DFT results

2H-WTe<sub>2</sub> / HSE06 / theoretical least direct gap: 1.33 eV / theoretical band gap with spin-orbit coupling: 0.99 eV; vs observed: WTe2 (1T', 6-layer polytype): band gap = 0.06 eV (quantum spin Hall monolayer on bilayer graphene/6H-SiC, ARPES)
CdF<sub>2</sub>·2H<sub>2</sub>O (I-4m2, no. 119) / HSE06 / theoretical least direct gap: 6.21 eV
NaCu<sub>5</sub>S<sub>3</sub> (Cmcm, no. 63) / r2SCANh / theoretical least direct gap: 1.62 eV / density: 4.76 g/cm³ / energy above competing phases: 22 meV/atom; vs observed: NaCu5S3 (P6322): optical gap = 0.49 eV (hydrothermally synthesised, diffuse reflectance)
RbErO<sub>2</sub> (R-3m, no. 166) / r2SCAN (remark: 4f levels left out) / theoretical least direct gap: 4.35 eV
CaZn2N2 (P-3m1) / HSE06 / theoretical least direct gap: 1.86 eV / density: 5.36 g/cm³ / energy above competing phases: -51 meV/atom; vs observed: band gap = 1.8 eV (trigonal P-3m1, powder, 300 K, diffuse reflectance)
LaY<sub>2</sub>In<sub>3</sub>O<sub>9</sub> (Pnma, no. 62) / HSE06 / theoretical least direct gap: 4.28 eV / density: 6.74 g/cm³ / energy above competing phases: 45 meV/atom
CaAs<sub>2</sub>O<sub>6</sub> (P-31m, no. 162) / HSEsol / theoretical least direct gap: 6.35 eV / density: 4.71 g/cm³ / energy above competing phases: -93 meV/atom
MgPtMoO6 (P-421m) / HSE06 / theoretical least direct gap: 2.18 eV / theoretical band gap with spin-orbit coupling: 1.92 eV
B3 AlAs / HSE06 / theoretical least direct gap: 2.85 eV / density: 3.69 g/cm³ / energy above competing phases: -615 meV/atom; vs observed: smallest direct gap = 3.02 eV, density = 3.79 g/cm³ (298 K)
BiGaO3 (R-3) / HSE06+D3 / theoretical least direct gap: 4.26 eV / density: 7.67 g/cm³
LiCuAl<sub>2</sub>Ge<sub>4</sub>N<sub>8</sub> (P1, no. 1) / HSE06 / theoretical least direct gap: 2.77 eV / theoretical band gap with spin-orbit coupling: 2.72 eV
LaRhO3 (Pnma) / HSE06 / theoretical least direct gap: 2.16 eV / theoretical band gap with spin-orbit coupling: 2.14 eV; vs observed: band gap = 1.35 eV, band gap = 1.6 eV (perovskite, approximate value)
LiPb3SiSe4Br3 (P-3) / HSE06 / theoretical least direct gap: 3.07 eV / density: 5.30 g/cm³ / energy above competing phases: 31 meV/atom
BaSr2Mg2Cu2P4 (P-3m1) / HSE06 / theoretical least direct gap: 1.53 eV / theoretical band gap with spin-orbit coupling: 0.68 eV / density: 4.09 g/cm³ / energy above competing phases: 12 meV/atom
V2O5 (C2/m) / HSE06 / theoretical least direct gap: 3.97 eV; vs observed: V2O5 (Pmmn): smallest direct gap = 2.3 eV (powder, diffuse reflectance)
YBiTe<sub>3</sub> (R3m, no. 160) / r2SCAN+rVV10 / theoretical least direct gap: 1.26 eV
CuAlTeS (I212121) / HSE06 / theoretical least direct gap: 1.85 eV / density: 4.53 g/cm³ / energy above competing phases: 66 meV/atom
Y3InS6 (Ia-3) / HSE06 / theoretical least direct gap: 1.85 eV / theoretical band gap with spin-orbit coupling: 1.82 eV
alpha-SnS (Pnma) / HSE06 / theoretical least direct gap: 1.36 eV / theoretical band gap with spin-orbit coupling: 1.14 eV; vs observed: smallest direct gap = 1.28 eV (orthorhombic puckered-layer (Pmcn), 300 K, polarized reflection/transmission), band gap = 1.08 eV (orthorhombic)
RbKPbSnBr<sub>2</sub>Cl<sub>4</sub> (P2<sub>1</sub>/m, no. 11) / r2SCAN+rVV10 / theoretical least direct gap: 3.03 eV
LiSiB (F-43m, no. 216) / HSE06 / theoretical least direct gap: 3.13 eV
BaSr(O2)2 (C2/m) / HSE06 / theoretical least direct gap: 4.10 eV
orthorhombic BiSbSe<sub>3</sub> (Pnma, no. 62) / HSE06 / theoretical least direct gap: 1.22 eV / theoretical band gap with spin-orbit coupling: 0.83 eV
GaVO<sub>4</sub> (C2/m, no. 12) / HSE06 / theoretical least direct gap: 3.80 eV
LaTaO<sub>4</sub> (C2/c, no. 15) / HSE06 / theoretical least direct gap: 5.87 eV / theoretical band gap with spin-orbit coupling: 5.69 eV
Ba<sub>3</sub>InSb<sub>3</sub> (Cmce, no. 64) / HSE06 / theoretical least direct gap: 0.70 eV / theoretical band gap with spin-orbit coupling: 0.51 eV
LaBO3 (Pnma) / HSE06 / theoretical least direct gap: 6.70 eV / density: 5.31 g/cm³ / energy above competing phases: -62 meV/atom; vs observed: LaBO3 (high-temperature monoclinic, P21/m): density = 5.12 g/cm³ (X-ray density)
Li<sub>2</sub>CdSiO<sub>4</sub> (I-42m, no. 121) / r2SCAN / theoretical least direct gap: 3.96 eV
Zn<sub>3</sub>In<sub>2</sub>O<sub>6</sub> (P2<sub>1</sub>/m, no. 11) / HSE06 / theoretical least direct gap: 2.41 eV / theoretical band gap with spin-orbit coupling: 2.38 eV; vs observed: Zn3In2O6 (lamellar, wurtzite-type ZnO slabs interspersed with InO3 lamella, R-3m): band gap = 2.6 eV
Tl<sub>3</sub>In<sub>3</sub>Al<sub>2</sub>S<sub>8</sub> (Cc, no. 9) / HSE06 / theoretical least direct gap: 2.42 eV
CaO (P63/mmc) / HSE06 / theoretical least direct gap: 5.56 eV; vs observed: CaO (Fm-3m): smallest direct gap = 7.08 eV (assigned to Γ though others put the least direct gap at X, at an unstated temperature)
LiAlGe2Se4 (P21/c) / HSE06 / theoretical least direct gap: 2.45 eV / theoretical band gap with spin-orbit coupling: 2.30 eV